Calculated properties

1. W2Al2S7O in Imm2: AM05 formation energy -0.75 eV/atom
2. NbVSi in P4/nmm, #129: PBEsol bulk modulus 206 GPa
3. HgBi2 in P-3m1, #164: AM05 computed band gap 0.00 eV
4. Zr2Ta2Rh in I4/mmm, #139: r2SCAN density of states within about 0.2 eV of the Fermi level 0.952 states/eV per atom, Drude plasma energy (mean over directions) 4.528 eV, Drude plasma energy (in the basal plane) 5.143 eV, Drude plasma energy (along c) 2.934 eV, resistivity times mean free path, ρλ (mean over directions) 10.02 10⁻¹⁶ Ω m², resistivity times mean free path, ρλ (in the basal plane) 7.995 10⁻¹⁶ Ω m²
5. MgIn2HfO6 in R3: PBEsol elastic constant C44 65.90 GPa, highest zone-centre vibration of the computed cell 653.6 cm⁻¹, Poisson's ratio (Hill average) 0.311, longitudinal speed of sound in a polycrystal 5.875 km/s, transverse speed of sound in a polycrystal 3.074 km/s, elastic Debye temperature 446.4 K
6. Al8P5Sb3 in Pm, #6, (010) biaxial strain, ε = +2.25%: PBEsol (remark: without LO-TO splitting) highest zone-center phonon 422 cm-1
7. GaAlSb2 in P2_1/m, #11: r2SCAN computed band gap 0.31 eV
8. VNi2Sn in Fm-3m, #225, at the lattice parameters of NbNi2Sn: r2SCAN mean distance to the nearest neighbour 2.663 Å, mean distance from the V site to its 8 nearest neighbours 2.663 Å
9. Ca2LaNbO6 in R3, #146, under an applied pressure of 8 GPa: r2SCAN change in volume -5.874 %
10. Ba2Ag2IBr5 in Cm, #8: PBEsol formation energy -1.52 eV/atom
11. AgGa2BiTe2 in I-4m2, #119: LDA lowest optical phonon at the zone centre (negative if imaginary) 32.07 cm⁻¹
12. Al2TeSe4 in I4/m, -3% uniaxial strain along [110], other dimensions held: r2SCAN lowest optical phonon at the zone centre (negative if imaginary) 92.02 cm⁻¹, mean electronic relative permittivity 7.868, long-wavelength refractive index (mean over directions) 2.805
13. SC16 gallium monoarsenide: r2SCAN lattice constant a 6.961 Å, density 5.696 g/cm³, mean distance to the nearest neighbour 2.413 Å, shortest distance from As to its first shell of neighbours 2.413 Å, longest distance from As to its first shell of neighbours 2.512 Å [lab value: GaAs (cubic, F-43m): density 5.32 g/cm³ (298 K)]
14. Sr2Sc2O2S3 in C2/m, #12: MACE-MPA-0+D3(BJ) (machine-learned potential) formation energy -2.69 eV/atom
15. Ge3Si5 in P-4m2, #115, (110) biaxial strain, ε = +2.4%: PBEsol (remark: doubtful: the gap is so narrow that the bands may be crossed or inverted) computed band gap 0.07 eV
16. Cd3MgS3Te in P3m1, #156: HISS computed smallest direct gap 1.376 eV, hole mass (harmonic mean over directions) 0.351 m_e
17. Ru3Al in Fm-3m, #225: HSE06 computed band gap 0.00 eV
18. Mg2AgGaTe4 in I-42m, #121: PBEsol lowest optical phonon at the zone centre (negative if imaginary) 36.45 cm⁻¹
19. CsO in Cmce, +1.5% uniaxial strain along [010]: r2SCAN volume 26.4 Å³/atom [lab value: unstrained CsO (Immm): volume 26.11 Å³/atom (diffraction)]
20. Cs4ClBr3 in Pm-3m, #221: r2SCAN density 3.518 g/cm³, mean distance to the nearest neighbour 3.624 Å, lattice constant a 7.248 Å, mean distance from the Cs site to its 6 nearest neighbours 3.624 Å
21. RbMoSeO6 in P312, #149, uniaxial strain ε = +3% along [11-20]: r2SCAN density of states within about 0.2 eV of the Fermi level 0.189 states/eV per atom, energy relative to the unstrained cell 4.097 meV/atom, uniaxial stress, positive in tension 3.261 GPa
22. MgZn4SSe4 in R3m: PBEsol elastic constant C13 38.49 GPa, elastic constant C33 114.8 GPa, elastic constant C44 19.71 GPa, Poisson's ratio (Hill average) 0.325, longitudinal speed of sound in a polycrystal 4.520 km/s, transverse speed of sound in a polycrystal 2.304 km/s
23. Ti5MoCo4 in P4/mmm, #123: r2SCAN lowest optical phonon at the zone centre (negative if imaginary) 60.95 cm⁻¹
24. Zn6TiO8 in Fm-3m, #225: r²SCAN+D3(BJ) lowest optical phonon at the zone centre (negative if imaginary) 68.78 cm⁻¹, mean electronic relative permittivity 4.692, long-wavelength refractive index (mean over directions) 2.166, birefringence (extraordinary less ordinary index) 0.000